Q: What does HSE06 hybrid DFT give for SrHgBi [P63mc]?
A: The V/N is 33.4 Å³ per atom.

Q: What does r2SCAN meta-GGA give for Na2B2F4H4 [P3m1]?
A: The V/N is 11.9 Å³ per atom.

Task: estimate the r2SCAN meta-GGA result for CdHSCl [Pmn21].
Answer: V/N 19.7 Å³ per atom

Task: estimate the r2SCAN meta-GGA result for Na3Sb(AsF6)2F6 [R-3].
Answer: V/N 13.8 Å³ per atom

Task: estimate the r2SCAN+rVV10 result for Hg2Zn3C4N4Cl2 [Cm].
Answer: V/N 26.3 Å³ per atom

Q: What does r2SCAN meta-GGA give for SnAuTb3S7 [P63]?
A: The V/N is 21.9 Å³ per atom.

Task: estimate the r2SCAN meta-GGA result for Tc4CaP2 [Cmmm].
Answer: V/N 15.8 Å³ per atom

Q: What does r2SCAN+rVV10 give for TlC2O2 [P-1]?
A: The V/N is 15.1 Å³ per atom.

Q: What does r2SCAN+D4 give for Li5CuI3Br3 [Cm]?
A: The V/N is 28.0 Å³ per atom.

Task: estimate the r2SCAN meta-GGA result for antifluorite Ca2Si.
Answer: V/N 30.6 Å³ per atom

Q: What does r2SCAN+rVV10 give for PtCa4N3 [Amm2]?
A: The V/N is 19.6 Å³ per atom.

Experiment gives AlSbI6 (C2/m) a volume of 43.04 Å³/atom (diffraction).
Q: What does r2SCAN+rVV10 give for AlSbI6 [R-3]?
A: The V/N is 36.4 Å³ per atom.

Q: What does r2SCAN meta-GGA give for Hg7In4 [P4/mmm]?
A: The V/N is 26.6 Å³ per atom.

Task: estimate the r2SCAN meta-GGA result for Sn3YAs4 [P4/mmm].
Answer: V/N 24.3 Å³ per atom

Task: estimate the r2SCAN meta-GGA result for GaRbH4 [I41/amd].
Answer: V/N 16.3 Å³ per atom

Experimentally, TlTb (Pm-3m) has a volume of 26.58 Å³/atom (diffraction).
Q: What does r2SCAN meta-GGA give for CsCl-type TlTb?
A: The V/N is 27.0 Å³ per atom.

As measured, AlLiO2 (P41212) has a volume of 10.52 Å³/atom (diffraction).
Task: estimate the r2SCAN meta-GGA result for AlLiO2 [I41/amd].
Answer: V/N 7.8 Å³ per atom

Task: estimate the r2SCAN+rVV10 result for MgRb4P2 [R-3m].
Answer: V/N 40.3 Å³ per atom

Task: estimate the r2SCAN+rVV10 result for NbOBr3 [Ama2].
Answer: V/N 27.9 Å³ per atom

Q: What does r2SCAN meta-GGA give for Be2Ir3Lu [P6/mmm]?
A: The V/N is 14.1 Å³ per atom.

Task: estimate the r2SCAN+rVV10 result for Sc3I5Br [P3m1].
Answer: V/N 32.2 Å³ per atom

Task: estimate the r2SCAN+rVV10 result for Sr2C6P [P-6m2].
Answer: V/N 15.4 Å³ per atom

In experiments on ZnAl2Se4 (I-4), the volume is 23.58 Å³/atom (diffraction).
Task: estimate the HSE06 hybrid DFT result for ZnAl2Se4 [Fd-3m].
Answer: V/N 21.2 Å³ per atom

Q: What does r2SCAN meta-GGA give for Nb2InSb3 [P-4m2]?
A: The V/N is 21.9 Å³ per atom.